How well do first-principles methods describe C4H12Al2B12Cl12 (P21/c)?

Volume: calculated: HSE06+D3 15.68 Å³/atom; r2SCAN+D4 15.42 Å³/atom; r2SCAN+D3(BJ) 15.25 Å³/atom; SevenNet-0+D3(BJ) (machine-learned potential) 15.16 Å³/atom; rVV10 15.03 Å³/atom | experiment: 15.47 Å³/atom (100 K, diffraction)